ordered Hf0.5Zr0.5O2 (Pmmn), -1.5% equibiaxial strain in (001) | r²SCAN | unit-cell edge length a: 3.528 Å | length of lattice vector b: 3.528 Å | unit cell dimension c: 10.47 Å | mass per unit volume: 8.502 g/cc | ⟨d_NN⟩: 2.048 Å | shortest O–neighbor distance in the first coordination shell: 2.042 Å
Ni4AgCuSn2 (R-3m), +0.75% equibiaxial strain in (10-10) | PBE | unit-cell edge length a: 4.281 Å | unit cell dimension c: 21.36 Å | mass per unit volume: 9.380 g/cc | ⟨d_NN⟩: 2.584 Å | shortest Sn–neighbor distance in the first coordination shell: 2.590 Å | longest Sn bond length in the first coordination shell: 3.080 Å
Mn2IrCoGe2 (P-6m2), -2% biaxial strain in the (0001) plane | PBEsol | unit-cell edge length a: 4.065 Å | unit cell dimension c: 5.242 Å | mass per unit volume: 11.21 g/cc | ⟨d_NN⟩: 2.396 Å | shortest Mn–neighbor distance in the first coordination shell: 2.494 Å | longest Mn bond length in the first coordination shell: 2.749 Å
ordered InSe0.5S0.5, ultrathin sheet, uniaxial strain of +2.4% parallel to the shortest primitive vector | PBE | unit-cell edge length a: 4.084 Å | length of lattice vector b: 20.56 Å | ⟨d_NN⟩: 2.593 Å | geometric thickness (center to center of the outermost atoms): 5.469 Å | shortest Se–neighbor distance in the first coordination shell: 2.661 Å | longest Se bond length in the first coordination shell: 2.679 Å
MgLa2TiO6 (P2_1/c), -0.8% [100] uniaxial strain | PBEsol | unit-cell edge length a: 5.480 Å | length of lattice vector b: 5.589 Å | unit cell dimension c: 9.559 Å | mass per unit volume: 6.167 g/cc | ⟨d_NN⟩: 2.050 Å | shortest La–neighbor distance in the first coordination shell: 2.377 Å [experiment: MgLa2TiO6 (P21/c): a = 5.564 Å (powder XRD, on the paper's own axes)]
CoZnO2 (P3m1), -1% equibiaxial strain in (0001) | LDA (remark: not the ground state) | unit-cell edge length a: 3.110 Å | unit cell dimension c: 5.195 Å | mass per unit volume: 5.966 g/cc | ⟨d_NN⟩: 1.905 Å | shortest Co–neighbor distance in the first coordination shell: 1.891 Å | longest Co bond length in the first coordination shell: 1.948 Å
Zn3S2Se (P3m1), +1.5% equibiaxial strain in (0001) | r²SCAN | unit-cell edge length a: 3.932 Å | unit cell dimension c: 18.82 Å | mass per unit volume: 4.470 g/cc | ⟨d_NN⟩: 2.363 Å | shortest Se–neighbor distance in the first coordination shell: 2.428 Å | longest Se bond length in the first coordination shell: 2.454 Å
ordered PtNiGe0.5Si1.5 (Pm), +1% equibiaxial strain in (100) | PBE | unit-cell edge length a: 5.404 Å | length of lattice vector b: 3.537 Å | unit cell dimension c: 6.002 Å | mass per unit volume: 9.618 g/cc | ⟨d_NN⟩: 2.359 Å | shortest Pt–neighbor distance in the first coordination shell: 2.375 Å
ordered W0.5Mo0.5S0.5Te1.5 (P3m1), -1% equibiaxial strain in (0001) | rev-vdW-DF2 | unit-cell edge length a: 3.406 Å | unit cell dimension c: 13.68 Å | mass per unit volume: 8.390 g/cc | ⟨d_NN⟩: 2.630 Å | shortest Mo–neighbor distance in the first coordination shell: 2.449 Å | longest Mo bond length in the first coordination shell: 2.729 Å
Fe2PtNi (P2/m), +3% [010] uniaxial strain | PBE | unit-cell edge length a: 4.409 Å | length of lattice vector b: 2.743 Å | unit cell dimension c: 4.464 Å | mass per unit volume: 11.76 g/cc | ⟨d_NN⟩: 2.596 Å | shortest Ni–neighbor distance in the first coordination shell: 2.596 Å
ordered MnGeSe1.5Te0.5 (Pm), -2.4% [100] uniaxial strain | rev-vdW-DF2 | unit-cell edge length a: 3.892 Å | length of lattice vector b: 3.990 Å | unit cell dimension c: 11.29 Å | mass per unit volume: 5.869 g/cc | ⟨d_NN⟩: 2.683 Å | shortest Se–neighbor distance in the first coordination shell: 2.632 Å
MnPt6Ni5 (P4/mmm) | PBE | unit-cell edge length a: 2.738 Å | unit cell dimension c: 21.83 Å | mass per unit volume: 15.41 g/cc | ⟨d_NN⟩: 2.650 Å